Calculated properties

We ran PET-OMAD-S (machine-learned potential) on AlB$_2$P$_2$As in I$\bar{4}$m2 (remark: without LO-TO splitting) and found that its top zone-centre optical mode is 687 cm⁻¹.
When C (carbon) in R$\bar{3}$ is calculated with HSEsol, the calculated E$_g$^dir is 6.061 eV. When C (diamond, Fd-3m) is measured, the smallest direct gap is 7.02 eV (single crystal, 295 K, type IIb, optical).
We ran DFT-LDA on AgCuIn in P3m1 and found that its calculated energy gap is 0.00 eV.
When wurtzite cadmium sulfide in P6$_3$mc is calculated with r²SCAN (remark: doubtful), the volume is 25.5 A^3/atom. In experiments on it, the volume is 25.12 Å³/atom (diffraction).
We ran PET-OMat-S (machine-learned potential) on GaAlPSb in R3m (+3% biaxial strain in the (10-10) plane) and found that its volume is 26.2 A^3/atom.
When Y$_2$O$_2$Se (yttrium oxyselenide) in P$\bar{3}$m1 (-2% [0001] uniaxial strain) is calculated with GGA-PBE, the lattice parameter a is 3.866 Å, the unit-cell parameter c is 6.698 Å, the theoretical density is 5.530 g cm⁻³, the average nearest-neighbor distance is 2.396 Å, the smallest first-neighbour distance of oxygen is 2.254 Å and the longest O–neighbour distance in the first coordination sphere is 2.299 Å.
When Nd$_2$SbO$_2$ in I4/mmm ((110) in-plane biaxial strain of -1%) is calculated with GGA-PBE (remark: doubtful), the density of states N(E) averaged over approximately E$_F$ ± 0.2 eV is 1.852 states/eV per atom.
We ran GGA-PBEsol on half-Heusler LuNiBi in F-43m and found that its isotropic aggregate V$_P$ is 3.814 km/s, its v$_t$ (polycrystal) is 2.197 km/s and its Debye characteristic temperature from elastic data is 263.5 K.